At the WC level, NaAlSi in P4/nmm (at 2 GPa) shows a density of states within about 0.2 eV of the Fermi energy of 0.145 states/eV per atom.
According to DFT (PBEsol), LaAuGe in P6₃mc (+0.8% uniaxial strain along [0001]) (remark: doubtful) has a density of states within about 0.2 eV of the Fermi energy of 0.201 states/eV per atom.
According to DFT (PBEsol), TiCd in P4/nmm (+2% biaxial strain in the (001) plane) has a density of states within about 0.2 eV of the Fermi energy of 0.699 states/eV per atom, a mean Fermi speed of 3.232 10⁵ m/s, a directionally averaged bare plasma frequency of 4.069 eV, an intraband plasma frequency ωp (E ∥ ab) of 4.160 eV, a c-axis Drude plasma frequency of 3.880 eV and a ρ × λ (directional average) of 14.49 10⁻¹⁶ Ω m².
At the AM05 level, D03 Cu₃Al (+2.4% biaxial strain in the (001) plane) shows a density of states within about 0.2 eV of the Fermi energy of 0.265 states/eV per atom, a mean Fermi speed of 11.79 10⁵ m/s, a ΔE vs. the undeformed cell of 1.199 meV/atom and an avg. in-plane stress (+ = tension) of 1.010 GPa.
At the DFT (PBE) level, TiB₂ (titanium diboride) in P6/mmm (on the lattice of VB2) shows a density of states within about 0.2 eV of the Fermi energy of 0.099 states/eV per atom.
At the r2SCAN meta-GGA level, LuAl₃ in Pm3̄m (on the lattice of ScAl3) shows a density of states within about 0.2 eV of the Fermi energy of 0.270 states/eV per atom and a mean Fermi speed of 8.830 10⁵ m/s.
According to DFT (PBEsol), Hf₂ZrCN₂ in P3̄m1 has a density of states within about 0.2 eV of the Fermi energy of 0.275 states/eV per atom, a VRH shear modulus G of 180.6 GPa, an aggregate Young's modulus Y (VRH) of 442.2 GPa, a stiffness matrix element C11 of 501.9 GPa, a stiffness matrix element C12 of 136.1 GPa and a stiffness matrix element C13 of 165.9 GPa.
According to DFT-LDA, hexagonal magnesium diboride (at 10 GPa) has a density of states within about 0.2 eV of the Fermi energy of 0.223 states/eV per atom, a mean Fermi speed of 8.593 10⁵ m/s, a directionally averaged bare plasma frequency of 7.433 eV, an intraband plasma frequency ωp (E ∥ ab) of 7.500 eV, a c-axis Drude plasma frequency of 7.297 eV and a ρ × λ (directional average) of 8.388 10⁻¹⁶ Ω m². Experiment gives MgB2 (P6/mmm) a plasma energy of 6.3 eV (roughly, along c, from the spectral weight below 1.7 eV, at room temperature, by ellipsometry and reflectivity, on a single crystal). Experiment gives MgB2 (P6/mmm) at ambient pressure a plasma energy of 6.3 eV (in the basal plane, 295 K, ellipsometry and reflectivity).